DFT results

| crystal | space group | case | experiment | method | remark | result |
|---|---|---|---|---|---|---|
| PtCu3 | Pm-3m | - | formation enthalpy -43.2 kJ/mol | r2SCAN meta-GGA | - | energy of formation -0.16 eV per atom |
| monoclinic Li₂GaAlO₄ | Pc, monoclinic | - | - | the Bethe-Salpeter equation (on r2SCAN's bands) | - | binding energy of the lowest singlet exciton by the Bethe-Salpeter equation 0.679 eV; height of the first bright exciton above the lowest singlet 0.000 meV; separation of the lowest singlet from the first that isn't dark 0.000 meV; total oscillator strength of the first bright exciton 1.95 per nm³; best-polarised oscillator strength of the first bright exciton 5.8 per nm³; height of the lowest singlet exciton above the lowest triplet 177.1 meV |
| trigonal SmBiO₂S | P3m1, trigonal | - | - | HSE06 hybrid DFT | 4f levels left out | computed band gap 3.36 eV |
| hexagonal Na₂Sb | P6̄2m, hexagonal | - | - | r2SCAN meta-GGA | - | density 3.46 g/cm³; energy above competing phases 28 meV/atom; cohesive energy 2.07 eV/atom; states at Fermi level 0.28 per eV per atom |
| hexagonal RhBO₃ | P6₃22, hexagonal | - | - | r2SCAN meta-GGA | - | energy of formation -1.67 eV per atom |
| LaInO3 | R3c | - | LaInO3 (Pnma): volume 13.97 Å³/atom (295 K, diffraction) | HSE06 hybrid DFT | - | volume 14.3 Å³ per atom |
| orthorhombic Rb₂NaP | Cmcm, orthorhombic | - | - | HSE06 hybrid DFT | - | computed band gap 0.76 eV |
| rhombohedral Mg₃N₂ | R3̄c, rhombohedral | - | - | r2SCAN meta-GGA | - | bulk modulus 122 GPa |
| triclinic NiFeF₆ | P1̄, triclinic | - | - | r2SCAN+U | - | energy of formation -2.22 eV per atom |
| tetragonal ZrTiAs | I4/mmm, tetragonal | - | - | PBEsol with the coupling to phonons | - | Sommerfeld coefficient γ 4.09 mJ/(mol K²) |
| tetragonal SnBiPo | P4/nmm, tetragonal | wavelength: 250, thickness: 10 | - | r2SCAN, for the best-conducting or the mean polarisation | - | energy of the lowest plasmon for the best-conducting or the mean polarisation 5.30 eV |
| trigonal LiSiAsSe | P3m1, trigonal | - | - | r2SCAN meta-GGA | - | net moment 0.00 μB per atom |
| tetragonal U₂OsC₂ | I4/mmm, tetragonal | - | - | r2SCAN meta-GGA | - | volume 15.0 Å³ per atom |
| monoclinic Li₂FeO₃ | C2/m, monoclinic | - | - | r2SCAN meta-GGA | - | net moment 0.00 μB per atom |
| hexagonal TiPdGe | P6̄2m, hexagonal | - | - | r2SCAN meta-GGA | - | net moment 0.00 μB per atom |
| D022 HfGa₃ | I4/mmm, tetragonal | - | - | r2SCAN meta-GGA | - | net moment 0.00 μB per atom |
| monoclinic V₂O₅ | C2/c, monoclinic | - | V2O5 (Pmmn): formation enthalpy -1600 kJ/mol (298 K) | r2SCAN+rVV10 | - | energy of formation -2.48 eV per atom |
| orthorhombic ZrNb₂O₆F₂ | Cmm2, orthorhombic | - | - | r2SCAN, of the electrons alone, at long wavelengths | - | refractive index 1.969; birefringence 0.214 |
| A-type Sc₂O₃ | - | - | Sc2O3 (Ia-3): band gap 6.0 eV (approximate) | HSE06 hybrid DFT | - | computed band gap 5.15 eV |
| GaAcO3 | R-3c | - | - | r2SCAN meta-GGA | - | hole mass in the heaviest direction 1.84 mₑ; holes' distance to the next band at their edge 0.69 eV; electrons' least distance to the next band, among the states near their edge 1.02 eV; holes' least distance to the next band, among the states near their edge 0.11 eV |
| hexagonal Zr₃Ti₂Sb₃Se | P6₃/mcm, hexagonal | - | - | r2SCAN meta-GGA | - | largest atomic moment 0.55 μB; magnetisation 0.00 T; size of the spin polarisation at Fermi level 0.0 %; lead of parallel spins over the best other order -6.9 meV per magnetic atom |
| cubic Y₃Pd₄Ag₄Sb₄ | P4̄3m, cubic | - | - | a learned potential, quasi-harmonic to first order, on a structure that the potential relaxed and DFT didn't | - | thermal expansion along c at 300 K by a learned potential 13.3 10⁻⁶/K |
| TlGa2Cl7 | C2 | - | - | r2SCAN meta-GGA | - | computed band gap 4.78 eV |
| hexagonal CsScCl₃ | P6₃/mmc, hexagonal | - | - | r2SCAN meta-GGA | - | energy of formation -2.30 eV per atom |